crystal	symmetry	theory	result	measured
wurtz-stannite Cu₂MgSiSe₄	-	r2SCAN	atomic volume 22 Å³ per atom	volume 21.98 Å³/atom (293 K, diffraction)
Rb₃SnP₃S₈	Cmcm	an independent-particle absorption spectrum (r2SCAN, shifted to HSE06's gap)	birefringence at 589 nm 0.368; real refractive index (589 nm) 2.39; theoretical optical absorption edge minus bandgap 0.41 eV	-
RuBe₃	Fm3̄m	r2SCAN	E_f -0.2 eV per atom	-
CsHg₄P₃	P4/mmm	r2SCAN	magnetization M 0.0 μB/atom	-
K₂ReP₂	Ibam	r2SCAN+rVV10	density 4.03 g/cm³; energy relative to the most stable decomposition products -7 meV/atom; cohesive energy 3.87 eV per atom; density of states at the Fermi level 0.49 per eV per atom	-
pyrite-type OsS2	Pa-3	r2SCAN	E_f -0.5 eV per atom	formation enthalpy -146.9 kJ/mol (cubic, 298 K)
K₂SbO₂(PO₄)	Cmcm	r2SCAN	density 3.44 g/cm³; cohesive energy 4.61 eV per atom	K2SbO2(PO4) (orthorhombic, Pnma): density 3.5 g/cm³ (directly measured density)
SrTeO₃	P2₁/c	r2SCAN	magnetization M 0.0 μB/atom	-
RaRh2Si2	I4/mmm	r2SCAN	magnetization M 0.0 μB/atom	-
InCl₃	P6₃/mcm	r2SCAN+rVV10	highest Γ-point phonon frequency without LO–TO splitting 325 1/cm; frequency of the most intense Raman mode in the 120–400 cm⁻¹ range 300 1/cm; Raman efficiency of the most intense line between 120 and 400 cm⁻¹ 379.3 10⁻⁹ per cm and steradian; Raman efficiency summed over all non-longitudinal modes between 120 and 400 cm⁻¹ 498.1 10⁻⁹ per cm and steradian; Raman peak area ratio A(strongest, 120–400 cm⁻¹)/A(total above 50 cm⁻¹) for non-LO modes 76 %	-
PbZrS₃	Pnma	DD-r2SCANH with spin-orbit coupling	theoretical band gap 1.5 eV	-
GaSbO₄	P2/c	HSE06	theoretical direct band gap 3.45 eV; density 6.72 g/cm³; energy relative to the most stable decomposition products 19 meV/atom	GaSbO4 (rutile, P42/mnm): density 6.54 g/cm³